Computed values

Compound, Symmetry, Functional, Magnetic moment [μB/atom], measured
VAu4, I4/m, r2SCAN, 0.00, saturation moment per atom 0.2013 μB (pulsed-field magnetization)
tetragonal Ba2SrRuO6, I4/m, r2SCAN, 0.20, -
GdMoO4, I41/amd, r2SCAN+U, 0.00, -
monoclinic AgMnF4, P2_1/c, r2SCAN+U, 0.67, -
double perovskite Ba2YIrO6, -, r2SCAN, 0.20, -
orthorhombic Ba3VO6, Cmc2_1, r2SCAN, 0.10, -
triclinic Nb3V(PO4)6, P1, r2SCAN+U, 0.06, -
monoclinic CoCl2·2H2O, C2/m, r2SCAN+U+rVV10, 0.00, "saturation moment per atom 0.3333 μB (in a saturating field, 4 K, magnetization)"
monoclinic AgS2O6F2, P2_1/c, r2SCAN, 0.09, -
triclinic CaLaMnSnO6, P1, r2SCAN+U, 0.40, -
tetragonal Np(P2S6)2, I4_1/a, r2SCAN, 0.18, -
rhombohedral Ba4HfRu3O12, R-3m, r2SCAN, 0.00, -
FeTi2O2(PO4)2, P21/c, r2SCAN+U, 0.27, -
tetragonal PaCl4, I4_1/amd, r2SCAN+rVV10, 0.00, -
monoclinic Ni(SCN)2, C2/m, r2SCAN+rVV10, 0.00, -
CaCu3Ga2Sb2O12, Pn-3, r2SCAN, 0.15, -
rhombohedral NaEuS2, R-3m, r2SCAN, 1.50, -
monoclinic ZnCoF4, P2_1/c, r2SCAN+U, 0.00, -
orthorhombic Tl2MnF5·H2O, Cmcm, r2SCAN+U+rVV10, 0.00, -
Ca2V2O7(O2), C2/c, r2SCAN, 0.00, -
trigonal CsFeMo2O8, P-3, r2SCAN+U, 0.00, -
Ba2MoO4, I4/mmm, r2SCAN, 0.00, -
monoclinic MnSbSe4, C2/m, r2SCAN+rVV10, 0.00, -
monoclinic Mn5VO8, C2/m, r2SCAN+U, 0.29, -